First-principles data

Compound	Space group	Case	expt.	Theory	Remark	Result
orthorhombic CdMg₂S₂Se	Cmc2₁	-	-	r2SCAN meta-GGA	without LO-TO splitting	highest-frequency Γ mode without LO–TO splitting 345 1/cm
orthorhombic ordered Zn₂Ga₀.₅Al₀.₅	Pmmm	-	-	SG4	-	density of states within about 0.2 eV of the Fermi energy 0.278 states/eV per atom
wurtzite SiC	-	-0.5% [112̄0] uniaxial strain	unstrained SiC (P63mc): volume 10.34 Å³/atom (diffraction)	GGA-PBEsol	-	volume per atom 10 Å^3/atom
orthorhombic Sc₃N₂S	Immm	-	-	PET-OMAD-S (machine-learned potential)	-	volume per atom 13 Å^3/atom
TaPtGe	P21/m	-	-	PET-OMat-S (machine-learned potential)	-	volume per atom 17 Å^3/atom
orthorhombic MnWB₄	Immm	-	-	r2SCAN meta-GGA	-	magnetization M 0.6 μB/atom
tetragonal ordered Sc₀.₅Al₀.₅N	P4/mmm	-1.2% isotropic strain within the (001) plane	-	r2SCAN meta-GGA	-	volume per atom 10 Å^3/atom
monoclinic Cu₂CdSiSeTe₃	Cm	-	-	HSE06 hybrid DFT	-	electron band mass 0.12 m0
SrF2	Pnma	-	SrF2 (Fm-3m): shear modulus 35 GPa, Young's modulus 89 GPa, Poisson's ratio 0.29; SrF2 (fluorite, Fm-3m): longitudinal speed of sound 5.248 km/s (295 K, Hill average of single-crystal constants, ultrasonic pulse), transverse speed of sound 2.857 km/s (298 K, Hill average of single-crystal constants, ultrasonic pulse)	r2SCAN meta-GGA	-	VRH shear modulus G 30.06 GPa; aggregate Young's modulus Y (VRH) 79.60 GPa; VRH Poisson's ratio 0.324; polycrystalline longitudinal elastic wave velocity vl 4.944 km/s; polycrystalline transverse sound velocity 2.522 km/s
monoclinic ordered ZnSnS₁.₅Se₀.₅	Cm	-	-	r2SCAN meta-GGA	doubtful: it relaxed to a cell whose proportions differ from the given one's by over 8%	polycrystalline transverse sound velocity 1.515 km/s; elastic Debye temperature θD 166.2 K
B1 CdSe	-	+2% biaxial strain in (001), no Poisson relaxation	-	r2SCAN+D3(BJ)	-	density of states within about 0.2 eV of the Fermi energy 0.175 states/eV per atom; average band velocity magnitude at EF 3.064 10⁵ m/s; total energy per atom referenced to zero strain 8.159 meV per atom; average in-plane stress (σxx + σyy)/2 (tensile > 0) 3.057 GPa
Co2PtNi	I4/mmm	-1% biaxial strain in the (100) plane	-	HISS	-	magnetization M 1.4 μB/atom
In2GaAlAs3P	Cm	-2% biaxial strain in the (001) plane	-	r2SCAN+SOC	-	total energy per atom referenced to zero strain 7.749 meV per atom; average in-plane stress (σxx + σyy)/2 (tensile > 0) -2.548 GPa
tetragonal ordered CdS₀.₂Se₀.₆Te₀.₂	I4mm	-	-	GGA-PBEsol	-	heat of formation -0.4 eV atom⁻¹
tetragonal MgAg₂SiSe₄	I4̄	-	-	GGA-PBEsol	without LO-TO splitting	highest-frequency Γ mode without LO–TO splitting 389 1/cm
tetragonal ordered Mg₀.₅Cd₀.₂₅Hg₀.₂₅Te	I4̄	-	-	HISS+SOC	-	calculated bandgap energy 2.0 eV
triclinic Cs₂Ag₂HfSe₃S	P1	-	-	MACE-MPA-0 (machine-learned potential)	-	heat of formation -1.0 eV atom⁻¹
trigonal CsK₂I₃	P3̄m1	-	-	HSE06 hybrid DFT	-	volume per atom 50 Å^3/atom
cubic ScZrRuCo	F4̄3m	-	-	PET-OMat-S (machine-learned potential)	-	VRH shear modulus G 60.98 GPa; aggregate Young's modulus Y (VRH) 160.3 GPa; stiffness matrix element C11 234.7 GPa; stiffness matrix element C12 98.65 GPa; stiffness matrix element C44 56.70 GPa; VRH Poisson's ratio 0.314
tetragonal ordered MgHf₀.₅Zr₁.₅In₃	I4mm	pressurized to 3 GPa	-	GGA-PBEsol	without LO-TO splitting	highest-frequency Γ mode without LO–TO splitting 244 1/cm
NaMoCl6	R-3	+3% uniaxial strain along [0001], other dimensions held	-	r2SCAN meta-GGA	-	magnetization M 0.1 μB/atom
trigonal NbSi₅C₆	P3m1	-	-	HSE06 hybrid DFT	-	heat of formation -0.1 eV atom⁻¹
monoclinic AuAlS₂	C2/c	+1.5% isotropic strain within the (001) plane	-	r2SCAN meta-GGA	without LO-TO splitting	highest-frequency Γ mode without LO–TO splitting 446 1/cm
monoclinic In₂Al₃N₄Sb	Cm	-	-	GGA-PBEsol	-	heat of formation -0.5 eV atom⁻¹
orthorhombic ordered Sc₀.₅In₀.₂₅Al₀.₂₅N	Cmmm	-1% isotropic strain within the (100) plane	-	SevenNet-0 (machine-learned potential)	-	total energy per atom referenced to zero strain 2.968 meV per atom; average in-plane stress (σxx + σyy)/2 (tensile > 0) -4.370 GPa
cubic Ag₄Cu₄BiSb₃	P4̄3m	-	-	GGA-PBEsol	-	density of states within about 0.4 eV of the Fermi energy 0.359 states/eV per atom; ω_max(Γ) of the simulation cell 192.7 1/cm; alloy formation enthalpy from the F4̄3m parent compounds AgCuSb and AgCuBi 0.303 meV per atom
tetragonal ordered CaS₀.₈Se₀.₂	I4/mmm	-	-	SG4	-	calculated Eg (direct) 2.085 eV
cubic MgPbF₆	Fm3̄m	-	MgPbF6 (R-3): volume 13.88 Å³/atom (diffraction)	optB88-vdW	-	volume per atom 17 Å^3/atom
Rb4SeSO6	P3m1	-	-	r2SCAN meta-GGA	-	density 3.629 g/cc; nearest-neighbor distance averaged over all atoms 2.075 Å; lattice parameter a 6.268 Å; c-axis length 7.383 Å; mean Rb–neighbor distance (6 nearest neighbors) 3.015 Å
rhombohedral MnCuF₆	R3̄	constrained to the MnAgF₆ lattice	-	DFT-LDA	-	calculated bandgap energy 0.0 eV
Ga3AlSb4	Amm2	-1.2% uniaxial strain along [001]	-	r2SCAN meta-GGA	without LO-TO splitting	highest-frequency Γ mode without LO–TO splitting 325 1/cm
AuIn4AlTe8	P-42m	-	-	GGA-PBEsol	-	bulk modulus K 28 GPa